Computed values

## ScTaO4 [I-4m2], F substituting for O (next to 1 Sc and 2 Ta), 25% F
r2SCAN results
remark: doubtful: the moment doesn't fit the electron count, so bands are partly filled on this k-mesh
total spin moment ms of the cell: 0.551 μB
max. atomic spin moment ms: 0.416 μB

## GeBi4Te7 [P-3m1, no. 164], neutral Te-on-Bi antisite defect (Te_Bi) (site 1 of 2), 36 atoms per supercell, pure elements as reference
r2SCAN+rVV10 results
E_f: 1.5 eV

## GeO2(001) [P43212, no. 96], slab thickness = 5.5 Å
HSE06@PBE results
calculated band gap Eg: 3.7 eV
lab value: bulk GeO2 (rutile, P42/mnm): band gap 4.68 eV (10 K, optical absorption)

## MoN [P63/mmc, no. 194], neutral vacant N site (Va_N), N-rich limit, 32-atom supercell
PET-OMat-S (machine-learned potential) results
E_f: 1.2 eV

## face-centered cubic Al
PBEsol results
near-Fermi-level density of states (DOS, window half-width ≈ 0.4 eV): 0.408 states/eV per atom
orientationally averaged unscreened plasma frequency: 12.45 eV
(ρλ)_avg over directions: 5.024 10⁻¹⁶ Ω m²
lab value: plasma energy 15.2 eV (from fit of measured dielectric function to free-electron model, optical), product of resistivity and mean free path 7.6 10⁻¹⁶ Ω m² (single crystal, by Fuchs' model, residual resistivity against thickness)

## HfNb2CN2 [Immm, no. 71]
PBEsol results
cell volume per atom: 11 Å³ per atom

## B20 MnGe
r2SCAN results
remark: doubtful
near-Fermi-level density of states (DOS, window half-width ≈ 0.2 eV): 0.462 states/eV per atom
spin polarization around the Fermi energy: -13.60 %

## SnGeSi4O12 [C2, no. 5]
PBE results
remark: doubtful: it includes the strain energy of another functional's geometry
E_f: -2.3 eV per atom

## 2H-AlP(10-10), slab thickness = 10.0 Å
LDA results
ionisation energy: 5.8 eV

## BiSb3Se2Te4, Pb substituting for Sb (site 1 of 3) in a sheet, 1 in 6
PBE results
work function: 5.1 eV

## ScB2N3 [C2/m, no. 12]
LDA results
calculated band gap Eg: 0.0 eV

## TaNbC2 [P4/mmm, no. 123]
r2SCAN+SOC results
bulk elastic modulus: 326 GPa

## InGaSb2 [P3m1, no. 156], Cd dopant on an In site (Cd_In), substitution level 1/9
PET-OMat-S (machine-learned potential) results
substitution energy E_sub: 0.3 eV

## zinc-blende TiC(110), slab thickness = 11.7 Å
PBE results
mean NN distance: 2.010 angstrom
film thickness measured between the outermost atomic centers: 9.902 angstrom
minimum interatomic distance: 1.977 angstrom

## AlInGa2O6 [R3, no. 146]
SevenNet-0+D3(BJ) (machine-learned potential) results
bulk elastic modulus: 193 GPa

## CuBi2 [I4/mcm], (101) surface, 6.6 Å film
PBEsol results
γ_surf: 0.4 J m⁻²

## LiAuI4 [P21/c, no. 14], sheet, 1 layer thick
PBE+D3(BJ) results
remark: doubtful
electron band mass: 1.37 m0

## Ca2SnGe(010) [Amm2, no. 38], slab thickness = 9.3 Å
r2SCAN results
near-Fermi-level density of states (DOS, window half-width ≈ 0.2 eV): 0.546 states/eV per atom

## InGaTe2 [R-3m, no. 166]
PET-MAD-S 1.6 (machine-learned potential) results
cell volume per atom: 28 Å³ per atom

## WSeTe [P-6m2, no. 187], Sc dopant on a W site (Sc_W) (next to 6 Se), substitution level 1/8
rev-vdW-DF2 results
substitution energy E_sub: -1.2 eV

## wurtzite ZnS [P63mc], (11-20) surface, 7.6 Å film
PET-OMAD-S (machine-learned potential) results
γ_surf: 0.5 J m⁻²

## CsBiF6, (11-20) film, around 8 Å in thickness
PBEsol results
calculated band gap Eg: 3.4 eV

## HfMoS3Te [P3m1, no. 156]
rev-vdW-DF2 results
a: 3.439 angstrom
c: 12.55 angstrom

## calcite-type GaBO3 [R-3c], Si substituting for B, 1 in 8
SevenNet-l3i5 (machine-learned potential) results
substitution energy E_sub: 1.4 eV

## V2RuFe [P4/mmm, no. 123]
PBE results
near-Fermi-level density of states (DOS, window half-width ≈ 0.2 eV): 1.172 states/eV per atom
average electron speed at the Fermi level: 2.290 10⁵ m/s
spin polarization around the Fermi energy: 42.38 %
max. atomic spin moment ms: 1.376 μB

## orthorhombic tridymite (SiO2) [C2221], (110) surface, 13.1 Å film
LDA results
conduction band minimum below the vacuum level: 5.2 eV
lab value: SiO2 (amorphous): electron affinity 0.9 eV (298 K)

## TaMoSe4 [Cm, no. 8]
LDA results
remark: doubtful: it includes the strain energy of another functional's geometry
E_f: -0.8 eV per atom

## SnGe2Sb2Te6 [Cm]
LDA results
near-Fermi-level density of states (DOS, window half-width ≈ 0.4 eV): 0.216 states/eV per atom

## MnFeNi2(100) [I-4m2, no. 119], slab thickness = 7.1 Å
PBE results
work function: 4.3 eV

## cubic Na3PS4(001), slab thickness = 10.4 Å
PBE+D3 results
conduction band minimum below the vacuum level: 3.4 eV

## rock-salt SnSe [Fm-3m]
RPBE results
cell volume per atom: 30 Å³ per atom
lab value: volume 27.27 Å³/atom (diffraction)

## Na3OCl [Pm-3m, no. 221], Te dopant on a Cl site (Te_Cl), substitution level 1/8
r2SCAN results
a: 4.498 angstrom
mean dopant-site bond length (CN = 12): 3.182 angstrom
lattice volume change on a per-atom basis: 2.163 %